Calculated properties

compound & symmetry & case & theory & volume [A^3/atom] & measured \\
\hline
trigonal magnesium zinc oxide Mg$_{2}$ZnO$_{3}$ & P-3m1 & (0001) plane strained biaxially by +0.75% & DFT-PBEsol & 9.6 & - \\
MgZn6O7 & Imm2 & +3% biaxial strain in the (001) plane & MACE-MPA-0 (machine-learned potential) & 12.5 & - \\
W2GeSi3 & Cm & - & DFT-r2SCAN & 13.8 & - \\
C54-titanium disilicide & - & uniaxial strain ∥ [001]: -3% & DFT-PBE & 13.9 & unstrained TiSi2 (Fddd): volume 14.14 Å³/atom (diffraction) \\
tetragonal potassium copper selenide KCu$_{4}$Se$_{3}$ & P4/mmm & - & MACE-MPA-0 (machine-learned potential) & 20.4 & - \\
tetragonal WTeMo$_{2}$O$_{12}$ & P4 & (100) plane strained biaxially by -1.5% & PET-OMat-S (machine-learned potential) & 13.4 & - \\
trigonal Sn$_{3}$SiGe$_{4}$ & P3m1 & - & PET-MAD-S 1.6 (machine-learned potential) & 27.2 & - \\
tetragonal CsGeFI$_{2}$ & P4/mmm & - & rev-vdW-DF2 & 34.4 & - \\